| Formula | Symmetry | System | Method | Remark | Formation energy [eV/atom] | experimental value |
|---|---|---|---|---|---|---|
| Si4Ti3V | Pmmm | - | WC | doubtful: it includes the strain energy of another functional's geometry | -0.54 | - |
| InAlN2 | P3m1 | P3m1 order with 12% unlike pairs | PET-OMat-S (machine-learned potential) | - | -0.59 | - |
| BiLi2O6Sb | P4/m | - | r²SCAN | - | -1.39 | - |
| CoCu | P-6m2 | - | PW91 | - | 0.15 | - |
| Nb2O10TaV | Pm | - | PBEsol | - | -2.68 | - |
| Bi2Ge2SeTe4 | Cm | - | AM05+SOC | doubtful: it includes the strain energy of another functional's geometry | -0.10 | - |
| FeMnPd2 | P4/mmm | - | PBE | not the ground state; doubtful | -0.07 | - |
| GeSe | P63mc | - | LDA | - | -0.07 | GeSe (Pnma): formation enthalpy = -50.3 kJ/mol, or -0.261 eV/atom (298.15 K, fluorine combustion calorimetry) |
| CrGaF5 | Immm | - | PBEsol | - | -2.38 | - |
| NbO5Ta | I4mm | - | PBE | - | -2.64 | - |
| Mo2Nb2Se5Te3 | Pm | - | PBE+D3(BJ) | - | -0.60 | - |
| AsK4PZn | R3m | - | r²SCAN | - | -0.56 | - |
| M'-O4TaY | - | relaxed from the Pc structure | RPBE | doubtful: it includes the strain energy of another functional's geometry | -3.09 | formation enthalpy = -2067 kJ/mol (M' monoclinic, powder, 298 K, oxide melt solution calorimetry with literature oxide enthalpies) |
| CdPbSe2 | P-4m2 | - | LAK | doubtful: it includes the strain energy of another functional's geometry | -0.61 | - |
| α-BeCl2 | - | - | LDA | - | -1.60 | formation enthalpy = -494 kJ/mol (SiS2 type) |
| ordered Ga0.2Al0.8As | R3m | - | PBEsol | - | -0.41 | - |
| D023 Al3Zr | I4/mmm | - | PBE | doubtful: it includes the strain energy of another functional's geometry | -0.49 | formation enthalpy = -206.4 kJ/mol (D023 tetragonal (tI16), 298 K, solution calorimetry in liquid Al) |
| ordered SnS1.5Te0.5 | P3m1 | - | SevenNet-0 (machine-learned potential) | doubtful: it includes the strain energy of another functional's geometry | -0.29 | - |
| PbGeO4 | I41md | - | PBE+D3(BJ) | - | -1.10 | - |
| MoNbS8W2 | P3m1 | - | r²SCAN | doubtful: it includes the strain energy of another functional's geometry | -1.01 | - |
| ordered Sc0.25Al0.75N | Pm | - | MACE-MPA-0 (machine-learned potential) | - | -1.47 | - |
| Ag2P2S3Te3 | Cm | - | PET-OMat-S+D3(BJ) (machine-learned potential) | - | -0.05 | - |
| Fe2MnNi | P3m1 | - | PBE | doubtful | 0.05 | - |
| ZnCo2O4 | Fd-3m | - | PBE+U | - | -1.53 | - |